Simulation summary

- monoclinic ordered Sb<sub>2</sub>S<sub>1.5</sub>Te<sub>1.5</sub> [Cm, no. 8]: r2SCAN+rVV10 atomic volume 29 Å³ per atom
- hexagonal Co<sub>6</sub>NiGe [P-6m2, no. 187]: PET-OMat-S (machine-learned potential) ΔH<sub>f</sub> 0.0 eV atom⁻¹
- cubic Ag<sub>3</sub>PS<sub>4</sub> [P-43m, no. 215]: HSEsol calculated E<sub>g</sub> 1.0 eV [expt.: Ag3PS4 (Pmn21): band gap = 2.43 eV (powder, diffuse reflectance)]
- orthorhombic PtCo<sub>2</sub>IrSi<sub>4</sub> [Pmmm, no. 47], constrained to the IrCo<sub>2</sub>NiSi<sub>4</sub> lattice: GGA-PBEsol net magnetization 0.1 μB per atom
- orthorhombic InPd<sub>4</sub>Au [Cmmm, no. 65]: HSEsol calculated E<sub>g</sub> 0.0 eV
- orthorhombic Mn<sub>6</sub>CrV<sub>5</sub> [Immm, no. 71]: LDA density of states N(E) averaged over approximately E<sub>F</sub> ± 0.4 eV 0.768 states/eV per atom
- orthorhombic C<sub>4</sub>H<sub>6</sub>N<sub>2</sub>S<sub>2</sub>Ge [Pmmn, no. 59]: HSE06+D3 mass per unit volume 1.737 g/cm3, average nearest-neighbor distance 1.229 Å, length of lattice vector a 7.571 Å, b-axis lattice constant 9.840 Å, cell parameter along the c axis 5.616 Å, average Ge-site bond length (4 nearest neighbors) 1.886 Å
- tetragonal MnNb<sub>2</sub>Zr [P4/mmm, no. 123], uniaxially strained by +3% along [110]: revTPSS calculated E<sub>g</sub> 0.0 eV
- SeO2 [P212121]: HSE06+D3 (remark: doubtful) m<sub>e</sub>* 1.24 mₑ
- trigonal ordered In<sub>0.25</sub>Al<sub>0.75</sub>Sb<sub>0.75</sub>As<sub>0.25</sub> [P3m1, no. 156], +1% biaxial strain parallel to (11-20): GGA-PBEsol total energy per atom referenced to zero strain 1.743 meV/atom, mean biaxial stress (tension positive) 1.002 GPa
- trigonal Sn<sub>3</sub>HfS<sub>6</sub>Se<sub>2</sub> [P3m1, no. 156], -1.5% biaxial strain parallel to (10-10): HSE03 calculated E<sub>g</sub> 0.8 eV
- monoclinic TaAs<sub>2</sub> [C2/m, no. 12], +3% axial strain along [010] at fixed cross-section: GGA-PBEsol calculated E<sub>g</sub> 0.0 eV
- tetragonal PbInZn<sub>4</sub>Hf<sub>6</sub> [I4/mmm, no. 139], +1% biaxial strain parallel to (001): HSE06 calculated E<sub>g</sub> 0.0 eV
- tetragonal In<sub>5</sub>RhSc [P4/mmm, no. 123], uniaxially strained by +1% along [100]: SCAN calculated E<sub>g</sub> 0.0 eV
- CuGeS3 [P21/m]: rev-vdW-DF2 atomic volume 21 Å³ per atom
- Hf2TaZrS8 [P3m1]: rVV10 bulk modulus B<sub>0</sub> 41 GPa
- pyrochlore V<sub>2</sub>Lu<sub>2</sub>O<sub>7</sub> [Fd-3m, no. 227], in the ferromagnetic phase: r2SCAN-L net magnetization 0.2 μB per atom [expt.: V2Lu2O7 (Fd-3m): net moment = 0.176 μB/atom (at 5 K, by magnetisation measurements, on a polycrystal)]
- rhombohedral ordered Hg<sub>0.5</sub>Zn<sub>0.5</sub>S [R3m, no. 160]: PET-OMAD-S (machine-learned potential) atomic volume 22 Å³ per atom
- cubic TiF<sub>3</sub>Cl [Pm-3m, no. 221]: GGA-PBEsol ΔH<sub>f</sub> -2.4 eV atom⁻¹
- monoclinic ordered HfS<sub>1.5</sub>Se<sub>0.5</sub> [Pm, no. 6]: r2SCAN+D3(BJ) length of lattice vector a 5.978 Å, b-axis lattice constant 3.651 Å, cell parameter along the c axis 6.320 Å, mass per unit volume 6.407 g/cm3, average nearest-neighbor distance 2.553 Å, conventional unit-cell parameter β 90.13 deg
- orthorhombic FeNaF<sub>3</sub> [Cmcm, no. 63], uniaxially strained by -2% along [010]: GGA-PBEsol d<sub>max</sub> from Fe to its first coordination shell 2.085 Å, mean strain normal to the load axis 0.783 %
- triclinic C<sub>8</sub>H<sub>8</sub>O<sub>2</sub>Te<sub>2</sub> [P-1, no. 2], at a pressure of 3 GPa: HSE06+D3(BJ) calculated E<sub>g</sub> 0.0 eV
- trigonal HgSnSe<sub>2</sub> [P3m1, no. 156]: HSE06 calculated E<sub>g</sub> 0.4 eV
- double perovskite Sr2AlTaO6 [Fm-3m]: r²SCAN length of lattice vector a 7.794 Å, mass per unit volume 6.721 g/cm3, average nearest-neighbor distance 2.089 Å, minimum first-shell coordination distance d<sub>min</sub> of Al 1.913 Å, d<sub>max</sub> from Al to its first coordination shell 1.913 Å [expt.: a = 7.795 Å (polycrystal)]